DFT results

AgInVF6 (space group F-43m, #216) was studied in HSE06, where its largest spin moment on one atom equals 1.051 μB.
Within LDA, Mg3MnO4 (space group Pmmm) (-0.8% biaxial strain in the (010) plane) is found to have a largest spin moment on one atom of 4.065 μB, a magnetocrystalline anisotropy (positive for an easy axis) of 0.004 meV/atom, a magnetocrystalline anisotropy per volume (positive for an easy axis) of 0.066 MJ/m³, an orbital moment of the most magnetic element of 0.002 μB, an energy relative to the unstrained cell of 1.228 meV/atom and a mean in-plane stress, positive in tension of -2.698 GPa.
Within HLE17, MgPbMn2Te4 (space group R3m, #160) (remark: not the ground state) is found to have a largest spin moment on one atom of 4.537 μB.
Within HSE06+D3(BJ), C26H12Br4FeO2S12 (space group C2/c, #15) ((001) plane strained biaxially by +2%) is found to have a largest spin moment on one atom of 3.991 μB.
RbCoBiCl6 (space group P312) (spins ferromagnetic) was studied in vdW-DF (remark: doubtful: it relaxed to a cell whose proportions differ from the given one's by over 8%), where its largest spin moment on one atom equals 2.497 μB.
Within PBEsol, CrAl (space group Fd-3m, #227) ((110) plane strained biaxially by -1.5%) is found to have a largest spin moment on one atom of 1.190 μB, a magnetocrystalline anisotropy (positive for an easy axis) of 0.001 meV/atom, a magnetocrystalline anisotropy per volume (positive for an easy axis) of 0.015 MJ/m³, an orbital moment of the most magnetic element of -0.003 μB and an energy relative to the unstrained cell of 5.352 meV/atom.
TiVS4 (space group P-3m1, #164) (lattice parameters set to HfVS4 values) was studied in HSE06+D3(BJ), where its largest spin moment on one atom equals 1.108 μB.
Within r2SCAN, iron monoboride (FeB) (space group Pnma, #62) (AFM ↑↓↑↓) is found to have a largest spin moment on one atom of 1.847 μB. Measurements on FeB (Pnma) find an ordered moment of 1.1 μB (for Fe, 4 K, magnetisation).
C12H20CoN2O12 (space group C2/m, #12) (pressurized to 0.5 GPa) was studied in r2SCAN+rVV10 (remark: doubtful: it relaxed to a cell whose proportions differ from the given one's by over 8%), where its largest spin moment on one atom equals 2.676 μB.
CrPtF6 (space group P-1, #2) (AFM, alternating (100) planes) was studied in r2SCAN, where its largest spin moment on one atom equals 2.836 μB.
Within PBEsol, MnCo2InN (space group P4/mmm, #123) is found to have a largest spin moment on one atom of 0.868 μB.
TiAlTa2O8 (space group I-4, #82) was studied in HSE06, where its largest spin moment on one atom equals 0.861 μB.